Calculated properties

| compound | symmetry | system | theory | remark | result | expt. |
|---|---|---|---|---|---|---|
| rhombohedral AlBN<sub>2</sub> | R3m, #160 | (0001) biaxial strain, ε<sub>∥</sub> = +1%, ε<sub>⊥</sub> = 0 | PBE | - | calculated electronic band gap 3.22 eV | - |
| tetragonal InSb | P4/nmm, #129 | in the unit cell of InBi | PBE+D3(BJ) | - | average Fermi velocity 5.879 10⁵ m/s; Drude ħω_p (rms average over x, y and z) 3.575 eV; ω<sub>p</sub> (basal plane) 3.852 eV; ⟨ρλ⟩ (orientational average) 29.62 10⁻¹⁶ Ω m²; product of resistivity and electron mean free path in the ab plane 27.44 10⁻¹⁶ Ω m² | - |
| rhombohedral Al<sub>2</sub>AsSb | R3m, #160 | (0001) in-plane biaxial strain of +1.6% | r²SCAN | - | electron band mass 0.11 mₑ | - |
| Ga2PBr | P-6m2 | - | rev-vdW-DF2 | - | electron band mass 0.73 mₑ | - |
| marcasite-type RuP2 | Pnnm | +3% biaxial strain in the (100) plane | PBEsol | - | length of lattice vector a 5.006 Å; b 6.045 Å; unit-cell parameter c 2.947 Å; density ρ 6.071 g/cm3; avg. NN distance r<sub>NN</sub> 2.293 Å; shortest bond length from Ru to its first coordination sphere 2.377 Å | RuP2 (Pnnm): a = 5.117, b = 5.891, c = 2.871 Å (diffraction, on the paper's own axes); unstrained RuP2 (loellingite, Pnnm): density 6.26 g/cm³ (298 K) |
| wurtzite AlN | P63mc | +0.8% uniaxial strain along [0001] | PBE | - | volume 10.8 Å³ per atom | unstrained AlN (P63mc): volume 10.43 Å³/atom (diffraction) |
| wurtzite SiGe | P63mc | at 2 GPa | Tersoff (force field) | - | volume 20.8 Å³ per atom | - |
| KCdSb | P4/nmm | -3% biaxial strain in the (001) plane | PET-MAD-S 1.6 (machine-learned potential) | without LO-TO splitting | highest-frequency Γ mode without LO–TO splitting 149 cm-1 | - |